Computed values

MACE-MPA-0 (machine-learned potential) run on CuInSnO4 (Imma) finished: bulk modulus = 110 GPa
GGA-PBEsol run on Zn2SeS (Pmn21), (100) surface, 7.8 Å film finished: ionization potential = 6.01 eV
HSE06 hybrid DFT run on rhombohedral Cd4 K1 P3 (#166), at a (0001) biaxial strain of -3% finished: computed widest gap near the Fermi level = 0.806 eV, computed gap between filled and empty levels = 0.806 eV
optB86b-vdW run on ZrPtSi2 (Pmn21) (remark: doubtful: it includes the strain energy of another functional's geometry) finished: formation energy = -0.70 eV per atom
DFT-LDA run on Sn2SbS2I3 (Cmc21) finished: hole mass (harmonic mean over directions) = 0.784 m_e
GGA-PBE run on orthorhombic Al4 Ti1 (001) surface (#71), 14.0-Å-thick slab finished: surface energy = 1.30 J/m²
GGA-PBEsol run on rhombohedral Ge1 Si1 (#166), neutral Si self-interstitial (Si(i)), Ge-rich case, periodic cell with 64 atoms (remark: doubtful) finished: formation energy = 3.19 eV
GGA-PBEsol run on trigonal Ga1 In1 P1 Sb1 (11-20) surface (#156), 6.3-Å-thick slab finished: ionization potential = 5.10 eV
GGA-PBEsol run on rhombohedral Mo1 W4 (0001) surface (#166), 9.1-Å-thick slab finished: mean distance to the nearest neighbour = 2.573 Å, distance between the film's outermost nuclei = 7.661 Å, shortest distance between two atoms = 2.481 Å
GW (G0W0@PBE) run on tetragonal S1 Se1 Sr2 (#123) finished: computed band gap = 3.69 eV
PBE0 run on tetragonal Ge1 Mg4 Si1 (#123) finished: computed widest gap near the Fermi level = 1.109 eV, computed gap between filled and empty levels = 1.109 eV
optB88-vdW run on tetragonal Al6 Nb1 Ta1 (#123) finished: density of states within about 0.4 eV of the Fermi level = 0.158 states/eV per atom
GGA-PBEsol run on orthorhombic Ir1 Ni1 Ru1 Si6 (100) surface (#44), 3.9-Å-thick slab finished: work function = 4.77 eV
HSE06@PBE run on trigonal Ga4 S1 Se3 (#156) finished: computed widest gap near the Fermi level = 1.716 eV, computed gap between filled and empty levels = 1.716 eV
HSE06@PBE run on monoclinic As1 P1 Si1 Zn1 (010) surface (#9), 3.9-Å-thick slab finished: computed smallest direct gap = 2.034 eV
GGA-PBEsol run on monoclinic Ca1 P4 Sr1 Zn4 (#12) finished: bulk modulus = 73 GPa
PBE+D3(BJ) run on monoclinic S1 Se3 Sn1 Zr1 (#8), two-dimensional (2D) nanosheet, 1-layer finished: ionization potential = 5.97 eV
optB86b-vdW run on orthorhombic GeS (Pnma), sheet, 1 layer (remark: doubtful: it includes the strain energy of another functional's geometry) finished: formation energy = -0.28 eV per atom
HSE06 hybrid DFT run on tetragonal Ge1 Sc2 Te4 (100) surface (#119), 8.7-Å-thick slab finished: computed band gap = 1.10 eV
GGA-PBEsol run on SrBiO2Cl (Cmcm), (100) surface, 8.5 Å film finished: surface energy = 0.97 J/m²
GGA-PBE run on orthorhombic Al1 Ga2 N3 (010) surface (#44), 14.3-Å-thick slab finished: electron affinity = 3.88 eV
GGA-PBE run on In2ScGaO6 (R3) finished: formation energy = -2.09 eV per atom
GGA-PBE run on cubic BAs (#216) finished: shear modulus (Hill average) = 124.9 GPa, Young's modulus (Hill average) = 284.8 GPa, elastic constant C11 = 266.3 GPa, elastic constant C12 = 64.73 GPa, elastic constant C44 = 144.1 GPa, Poisson's ratio (Hill average) = 0.140 [experiment: shear modulus = 128 GPa (cubic), Young's modulus = 388 GPa (cubic, single crystal), C11 = 285 GPa (cubic, single crystal, 298 K), C12 = 76 GPa (single crystal, 295 K, picosecond interferometry), C44 = 149 GPa (zinc blende, single crystal, 300 K, picosecond ultrasonics with literature bulk modulus), Poisson's ratio = 0.22 (cubic)]
GGA-PBE run on monoclinic O2 Si1 (#4) finished: computed band gap = 5.63 eV [experiment: O2 Si1 (quartz, P3121): band gap = 9.0 eV (approximate)]
PBE+SOC run on rhombohedral Bi2 Ge1 Te4 (#166), two-dimensional (2D) nanosheet, 1-layer finished: ionization potential = 5.08 eV
GGA-PBEsol run on orthorhombic Ge3 Si2 Sn1 (010) surface (#44), slab thickness 18.2 Å, H-passivated finished: electron affinity = 3.70 eV
GGA-PBE run on trigonal Mo1 N2 Ta1 (11-20) surface (#156), 9.2-Å-thick slab (remark: doubtful: it includes the strain energy of another functional's geometry) finished: surface energy = 1.09 J/m²
MACE-MPA-0 (machine-learned potential) run on monoclinic Ga3 In1 N4 (#6), neutral vacancy on the N sublattice (V(N)) (site 4 of 4), 32-atom supercell, referenced to the pure elements finished: formation energy = 1.81 eV
GGA-PBEsol run on orthorhombic Mo1 Si8 Ta2 Ti4 W1 (#38) finished: volume = 14.7 Å³ per atom
optB88-vdW run on hexagonal Mo1 Nb1 Te4 (#187) finished: density of states within about 0.4 eV of the Fermi level = 0.476 states/eV per atom
PET-OMat-S (machine-learned potential) run on cubic Cu6 Pd1 Pt1 (#225) finished: volume = 12.8 Å³ per atom
DFT-LDA run on orthorhombic Cu1 F8 Rh1 (100) surface (#44), 9.3-Å-thick slab finished: mean distance to the nearest neighbour = 1.787 Å, distance between the film's outermost nuclei = 8.791 Å, shortest distance between two atoms = 1.708 Å